1. Ga3Al3N4As2 in Pmm2, no. 25, -1% [010] uniaxial strain: DFT (r2SCAN) density of states within about 0.4 eV of the Fermi level 0.098 states/eV per atom, energy relative to the unstrained cell 0.608 meV/atom, uniaxial stress, positive in tension -1.299 GPa
2. spinel GeFe2O4, under 3 GPa: DFT-PBE density of states within about 0.4 eV of the Fermi level 0.472 states/eV per atom, spin polarisation near the Fermi level -98.87 %, largest spin moment on one atom 3.401 μB; vs expt.: GeFe2O4 (Fd-3m): ordered moment 3 μB (for Fe, give or take 0.1, in a non-coplanar order with six propagation vectors, by neutron diffraction, on a single crystal)
3. Hf3Si3P8 in Imm2, no. 44: DFT (r2SCAN) density of states within about 0.4 eV of the Fermi level 0.276 states/eV per atom
4. Ta6CAsN4 in Pm, no. 6: revPBE density of states within about 0.4 eV of the Fermi level 0.206 states/eV per atom
5. CoNi4Si10 in I4/mmm, no. 139, +1% biaxial (001) strain at constant perpendicular cell length: DFT-PBEsol density of states within about 0.4 eV of the Fermi level 0.242 states/eV per atom, energy relative to the unstrained cell 2.717 meV/atom, mean in-plane stress, positive in tension 3.331 GPa
6. In2NAs in P3m1, no. 156: DFT-PBEsol density of states within about 0.4 eV of the Fermi level 0.158 states/eV per atom
7. NbSi5C6 in P3m1, +0.8% biaxial strain in the (0001) plane: DFT-PBE density of states within about 0.4 eV of the Fermi level 0.193 states/eV per atom
8. CrTiCN in Cm, no. 8: DFT (r2SCAN) density of states within about 0.4 eV of the Fermi level 0.155 states/eV per atom, largest spin moment on one atom 2.300 μB
9. HfZr2N3 in C2/m, no. 12: TPSS density of states within about 0.4 eV of the Fermi level 0.323 states/eV per atom
10. AlBP2 in P-6m2: rev-vdW-DF2 density of states within about 0.4 eV of the Fermi level 0.291 states/eV per atom
11. InCuO in Pma2, no. 28: r2SCAN+rVV10 density of states within about 0.4 eV of the Fermi level 0.165 states/eV per atom
12. NaPb5 in P-42_1m, no. 113, with the lattice vectors of NaSn5: DFT-PBEsol density of states within about 0.4 eV of the Fermi level 0.469 states/eV per atom
13. CSi2 in P3m1, no. 156: MS2 density of states within about 0.4 eV of the Fermi level 0.137 states/eV per atom
14. Ti8C5 in R-3m, +0.5% biaxial strain in the (0001) plane: DFT-PBEsol density of states within about 0.4 eV of the Fermi level 0.490 states/eV per atom, energy relative to the unstrained cell 0.804 meV/atom, mean in-plane stress, positive in tension 2.111 GPa
15. TiNbCN in Cm, no. 8, (001) plane strained biaxially by -1.5%: DFT-PBEsol density of states within about 0.4 eV of the Fermi level 0.331 states/eV per atom, energy relative to the unstrained cell 8.866 meV/atom, mean in-plane stress, positive in tension -9.316 GPa
16. TiZr2Si in R-3m, no. 166: DFT-PBE (remark: not the ground state) density of states within about 0.4 eV of the Fermi level 1.105 states/eV per atom, largest spin moment on one atom 0.917 μB
17. WNbAl10 in P312, -2% uniaxial strain along [0001]: DFT (r2SCAN) (remark: doubtful) density of states within about 0.4 eV of the Fermi level 0.272 states/eV per atom
18. Zr4Nb3N7 in C2/m, no. 12: DFT (r2SCAN) density of states within about 0.4 eV of the Fermi level 0.307 states/eV per atom
19. HfZrTaN3 in P3m1, at 5 GPa: DFT-PBE density of states within about 0.4 eV of the Fermi level 0.359 states/eV per atom
20. klockmannite CuSe in P6_3/mmc, no. 194, initial structure: P63/mmc: PBE+D3 density of states within about 0.4 eV of the Fermi level 0.370 states/eV per atom
21. rutile WO2 in P42/mnm: WC (remark: doubtful) density of states within about 0.4 eV of the Fermi level 0.261 states/eV per atom
22. Sr2HfRuO6 in P4/mbm, no. 127: DFT-PBE density of states within about 0.4 eV of the Fermi level 0.382 states/eV per atom
23. HfZr4NbN6 in Cm, no. 8: DFT (r2SCAN) density of states within about 0.4 eV of the Fermi level 0.340 states/eV per atom
24. Hf3SnSe8 in P-3m1, no. 164, with the lattice vectors of Hf3SnS8: r2SCAN+rVV10 density of states within about 0.4 eV of the Fermi level 0.091 states/eV per atom
25. Ba2Fe4S3Se3 in Amm2: optB88-vdW (remark: doubtful) density of states within about 0.4 eV of the Fermi level 0.662 states/eV per atom
26. Fe3CoPdNi7 in Pmm2, no. 25, (001) plane strained biaxially by -0.75%: DFT-PBEsol density of states within about 0.4 eV of the Fermi level 0.832 states/eV per atom, spin polarisation near the Fermi level -56.25 %, largest spin moment on one atom 2.920 μB, energy relative to the unstrained cell 1.180 meV/atom, mean in-plane stress, positive in tension -2.140 GPa
27. NbMoSSe3 in P3m1, no. 156: rev-vdW-DF2 density of states within about 0.4 eV of the Fermi level 0.419 states/eV per atom
28. Hf3Ta2NbC6 in C2/m, no. 12: DFT-PBE density of states within about 0.4 eV of the Fermi level 0.284 states/eV per atom
29. GaB3N2P2 in Cm, no. 8, (001) plane strained biaxially by +2%: PBE+D3(BJ) density of states within about 0.4 eV of the Fermi level 0.098 states/eV per atom, mean in-plane stress, positive in tension 5.941 GPa
30. Zr2TiMoS8 in P2/m: rev-vdW-DF2 density of states within about 0.4 eV of the Fermi level 0.404 states/eV per atom
31. Cd6SnSe7 in I4/mmm, no. 139: rev-vdW-DF2 (remark: doubtful) density of states within about 0.4 eV of the Fermi level 0.148 states/eV per atom
32. HfMoTi2O8 in Cmmm: DFT-PBE density of states within about 0.4 eV of the Fermi level 0.302 states/eV per atom, spin polarisation near the Fermi level 63.29 %, largest spin moment on one atom 1.247 μB